Hf$_{2}$MnRu [Fm-3m, no. 225]
functional: PET-OMat-S (machine-learned potential)
remark: without LO-TO splitting
highest phonon wavenumber at q = 0 (without LO–TO splitting): 204 1/cm

LaCN$_{2}$F [Cmcm, no. 63]
functional: PET-OMAD-S (machine-learned potential)
bulk modulus B$_{0}$: 89 GPa

K3RbBr4 [Cmmm]
functional: PET-MAD-S 1.6+D3(BJ) (machine-learned potential)
isotropic shear modulus μ (Hill approximation): 8.98 GPa
Hill-averaged Young's modulus: 22.49 GPa
Poisson's ratio (Voigt–Reuss–Hill average): 0.253
longitudinal wave velocity of the polycrystalline aggregate: 3.018 km s⁻¹
shear sound speed (polycrystalline): 1.736 km s⁻¹
elastic Debye temperature θ$_{D}$: 173.2 K

Na$_{2}$SiGeH$_{6}$ [Pm, no. 6]
functional: PBEsol
average volume per atom: 12.8 Å^3/atom

trigonal silver dicyanamide (AgC$_{2}$N$_{3}$), uniaxially strained by +3% along [1-100]
functional: r2SCAN
remark: doubtful: two programs disagree under PBEsol
average volume per atom: 14.5 Å^3/atom
expt.: unstrained AgC2N3 (Pnma): volume 14.53 Å³/atom (diffraction)

Li$_{2}$AgBiBr$_{6}$ [R3, no. 146], ε$_{biax}$ = +3% in the (0001) plane, all other strains zero
functional: LDA
calculated VBM–CBM gap: 2.32 eV

Ga$_{3}$Al$_{3}$N$_{5}$As [P3m1, no. 156]
functional: rSCAN
remark: doubtful: it includes the strain energy of another functional's geometry
heat of formation: -0.82 eV atom⁻¹

BaPt [P63/mmc]
functional: r2SCAN
cell length a: 5.089 Å
c-axis lattice parameter: 5.442 Å
D$_{calc}$: 9.043 g/cm3
mean NN distance: 2.980 Å
expt.: a = 5.057, c = 5.42 Å (293 K, diffraction)